Computed values

With r2SCAN meta-GGA, we obtain for wurtzite gallium antimonide (in the AlSb lattice) a theoretical smallest direct gap of 0.207 eV. Experimentally, GaSb (P63mc) has a band gap of 0.84 eV (nanostructure, monochromated valence EELS onset).
With EAM (force field), we obtain for intermetallic MoPt12 [Im-3, no. 204] a volume of 16 Å³/atom.
With r²SCAN+D3(BJ), we obtain for InGaSTe [R3m, no. 160] a volume of 28 Å³/atom.
Calculations on intermetallic Ta2W5 [R-3m, no. 166] with optB88-vdW yield a formation energy of -0.1 eV/atom.
With GGA-PBEsol, we obtain for Li3Y3Pd2PtSi3 [Cc, no. 9] a volume of 16 Å³/atom.
With r2SCAN meta-GGA, we obtain for Mn2Fe2Ni3 [R3m] a density of states within about 0.2 eV of the Fermi level of 0.741 states/eV per atom, a spin polarisation near the Fermi level of -31.92 % and a largest spin moment on one atom of 2.995 μB.
With GGA-PBEsol, we obtain for Ga7PAs4Sb2 [R3m, no. 160] (in the In7PAs4Sb2 lattice) a shear modulus (Hill average) of 25.81 GPa, a Young's modulus (Hill average) of 53.19 GPa, an elastic constant C11 of 54.12 GPa, an elastic constant C12 of 3.90 GPa, an elastic constant C13 of -0.68 GPa and an elastic constant C33 of 56.68 GPa.
With GW (G₀W₀@PBE), we obtain for magnesium telluride (MgTe) [F-43m, no. 216] (-0.5% (110) biaxial strain) a theoretical smallest direct gap of 3.704 eV. In experiments on unstrained MgTe (zincblende, F-43m), the band gap is 3.4 eV (direct, low temperature).
With GGA-PBEsol, we obtain for Ni7AlGe2 (nickel aluminum germanide) [I4/mmm, no. 139] (in the Pt7AlGe2 lattice) a density of states within about 0.2 eV of the Fermi level of 0.798 states/eV per atom.
Calculations on Ba3HfMn2O9 (barium hafnium manganese oxide) [P-3m1, no. 164] (applied [0001]–[11-20] shear of +4.5%) with r2SCAN meta-GGA yield a largest spin moment on one atom of 2.759 μB, an energy relative to the unstrained cell of 8.927 meV/atom and a shear stress of 5.034 GPa.
Calculations on Pb6Ge4Se4TeS5 [Pm, no. 6] with r2SCAN meta-GGA yield a mean electron effective mass of 0.24 m_e.
With PET-OMat-S (machine-learned potential), we obtain for WTiTa2O8 (tungsten titanium tantalum oxide) [Cm, no. 8] a volume of 14 Å³/atom.